orthorhombic CMgScSnTi in Pmmm (+1.5% strain applied along the [010] axis) was studied in HSE03, where its volume equals 16.9 Å³/atom.

monoclinic BGa2InP4 in Cm was studied in MS1, where its volume equals 19.2 Å³/atom.

Within OFR2, tetragonal Al2CoCu in P4/mmm is found to have a volume of 12.0 Å³/atom.

tetragonal AgRbSe in P4/nmm was studied in r²SCAN+rVV10, where its volume equals 27.4 Å³/atom.

In experiments on CoB (Pnma), the volume is 7.86 Å³/atom (diffraction). CoB in Cmcm was studied in revTPSS, where its volume equals 7.6 Å³/atom.

Within r²SCAN, tetragonal Cl6IrNaRb2 in I4/m is found to have a volume of 26.1 Å³/atom.

In experiments on GePtZr (Pnma), the volume is 16.91 Å³/atom (295 K, diffraction). Within PET-OMAD-S (machine-learned potential), hexagonal GePtZr in P63mc is found to have a volume of 17.5 Å³/atom.

AlBN2 in Pmn21 (at 8 GPa) was studied in r²SCAN, where its volume equals 7.8 Å³/atom.

rhombohedral Ba2Rh2Zn in R-3m was studied in GGA-PBEsol, where its volume equals 31.9 Å³/atom.

HgSnAs2 in I-42d was studied in GGA-PBEsol, where its volume equals 28.1 Å³/atom.

As measured, CoZrF6 (R-3) has a volume of 15.07 Å³/atom (diffraction). rhombohedral cobalt hexafluorozirconate (CoZrF6) in R-3 was studied in SevenNet-l3i5 (machine-learned potential) (remark: doubtful), where its volume equals 17.0 Å³/atom.

When unstrained InPt3 (Pm-3m) is measured, the volume is 15.86 Å³/atom (diffraction). Within PET-OMAD-S (machine-learned potential), L12 InPt3 in Pm-3m (+0.75% strain applied along the [111] axis) is found to have a volume of 15.9 Å³/atom.

Within LAK, AuCuGa4 in P4/mmm is found to have a volume of 18.3 Å³/atom.

Within PET-OMat-S (machine-learned potential), rhombohedral NaSbSe2 in R-3m is found to have a volume of 26.5 Å³/atom.

ScRhZn3Cd in R3m was studied in PET-OMAD-S (machine-learned potential), where its volume equals 15.3 Å³/atom.

Within r²SCAN, MgCdO2 in R-3m is found to have a volume of 11.2 Å³/atom.

rhombohedral Cd4HgSSe4 in R3m was studied in HSE, where its volume equals 28.4 Å³/atom.

Within HSE, orthorhombic MoRu2Ti in Cmcm is found to have a volume of 14.3 Å³/atom.

orthorhombic Ga2SeTe2 in Imm2 (at 8 GPa) was studied in r²SCAN, where its volume equals 25.3 Å³/atom.

cubic CoGaMnTa in F-43m was studied in GGA-PBEsol, where its volume equals 12.6 Å³/atom.

Within GGA-PBEsol, KNa2P in Fm-3m is found to have a volume of 22.9 Å³/atom.

orthorhombic AlLaSe2 in Pmn21 was studied in PET-OMat-S (machine-learned potential), where its volume equals 24.6 Å³/atom.

hexagonal Co5Cu in P-62m was studied in GGA-PBEsol, where its volume equals 10.5 Å³/atom.

tetragonal BiLuO8V2 in I-4m2 was studied in PET-OMAD-S (machine-learned potential), where its volume equals 13.5 Å³/atom.

orthorhombic Hg2Mg2SSeTe2 in Amm2 was studied in Hartree-Fock+SOC, where its volume equals 31.8 Å³/atom.

Within HSE12, orthorhombic CoCuEr in Imma (remark: doubtful: it relaxed to a cell whose proportions differ from the given one's by over 8%) is found to have a volume of 17.3 Å³/atom.

Within LC-ωPBE, orthorhombic Cd3MgTe4 in Amm2 is found to have a volume of 33.1 Å³/atom.

monoclinic Al3NbV2 in C2/m was studied in HSE, where its volume equals 14.9 Å³/atom.

Within HSE, In2Ga2PSb3 in Cm (at 3 GPa) is found to have a volume of 28.0 Å³/atom.

tetragonal AgO2Pb in P4/mmm was studied in MACE-MPA-0 (machine-learned potential), where its volume equals 15.8 Å³/atom.

monoclinic Br3GaNa in C2/m was studied in GGA-PBEsol, where its volume equals 34.2 Å³/atom.

cubic Lu2Se7Zr2 in Fd-3m was studied in HSE, where its volume equals 26.6 Å³/atom.